Q: What does r²SCAN give for the neutral point defect V_O in Ruddlesden-Popper Sr3Fe2O6?
A: The change of the net moment by a vacancy is 0.00 μB.

Q: What does r²SCAN+rVV10 give for Ag2HfSe2S (space group Cmc21)?
A: The density is 6.55 g/cm³, the energy above competing phases is 168 meV/atom and the cohesive energy is 4.32 eV/atom.

Task: estimate the r²SCAN, against HSE06's band edges result for the point defect Li_Ca in BaCa2O3 (space group P-3m1).
Answer: defect's acceptor level, above the valence-band top 0.93 eV and defect's deepest level, from the nearer band edge 0.93 eV

Task: estimate the r²SCAN+rVV10 result for HoAuTeS (space group P3m1).
Answer: volume 26 Å³ per atom

Task: estimate the r²SCAN result for a (001)-oriented surface of NdMn2Si2 (space group I4/mmm).
Answer: surface energy 1.6 J/m²

Task: estimate the r²SCAN result for a (10-11)-oriented surface of Zr3ON (space group R-3).
Answer: surface energy 1.9 J/m²

Q: What does r²SCAN give for SrPtIn4 (space group Cmcm)?
A: The volume is 25 Å³ per atom.

Task: estimate the r²SCAN+rVV10 result for LiAgGa2S4 (space group I-4).
Answer: net moment 0.0 μB per atom

Task: estimate the r²SCAN result for a (213)-oriented surface of FePt2Cu (space group I4/mmm).
Answer: surface energy 2.1 J/m²

Task: estimate the r²SCAN result for the point defect F_i in YZr3N4 (space group Pm-3m).
Answer: binding energy of one added F atom 1.10 eV, volume that one added F atom takes up 12.9 Å³ and change of the cell's net moment with one F atom added 0.00 μB

Q: What does r²SCAN give for the point defect He_i in rock-salt strontium oxide (space group Fm-3m) (remark: in a cell of 16 atoms)?
A: The binding energy of one added He atom is -1.20 eV and the volume that one added He atom takes up is 5.0 Å³.

Task: estimate the r²SCAN result for YZr2In (space group Cmcm).
Answer: bulk modulus 70 GPa

Task: estimate the HSE06 result for lithium ditungstate (space group P-1).
Answer: calculated least direct gap 5.30 eV, calculated band gap with spin-orbit coupling 5.20 eV, density 5.98 g/cm³ and energy above competing phases 7 meV/atom
In the lab, it shows a band gap of 4.03 eV (powder, UV-Vis diffuse reflectance) and an optical gap of 4.03 eV (powder, absorption onset in UV-Vis diffuse reflectance).

Task: estimate the HSE06 result for Sm3OSF5 (space group Pm) (remark: 4f levels left out).
Answer: calculated band gap 4.7 eV

Task: estimate the r²SCAN+rVV10 result for a (214)-oriented surface of NbSe2Cl2 (space group P-1).
Answer: surface energy 0.2 J/m²

Q: What does r²SCAN give for Hf4C3 (space group C2/c)?
A: The net moment is 0.0 μB per atom.

Q: What does HSE06 give for ordered ZnTe0.8S0.2 (space group Imm2)?
A: The calculated band gap is 1.9 eV.

Task: estimate the HSE06 result for ZnTiTa2O8 (space group P2).
Answer: calculated band gap 4.5 eV

Q: What does r²SCAN give for Pt5Zn6 (space group Immm)?
A: The volume is 15 Å³ per atom.

Q: What does r²SCAN give for HfTa3Si2 (space group Fmm2)?
A: The energy of formation is -0.6 eV per atom.

Task: estimate the HSE06 with spin-orbit coupling result for Bi2Nb3S6 (space group P6_3/mcm).
Answer: calculated band gap 0.0 eV

Q: What does r²SCAN give for the point defect He_i in Hf2ZrInN (space group Cmcm)?
A: The change of the cell's net moment with one He atom added is 0.00 μB.

Task: estimate the r²SCAN+U+rVV10 result for InCr(BO3)2 (space group R-3).
Answer: calculated band gap 3.5 eV

Task: estimate the the study of a defect (r²SCAN, against HSE06's band edges) result for the point defect Mg_i in ordered Sc0.125Ga0.875N (space group Cm).
Answer: defect's formation energy in mid-gap, under the growth that favours it 1.90 eV and interstitial's formation energy in mid-gap, from its element 1.24 eV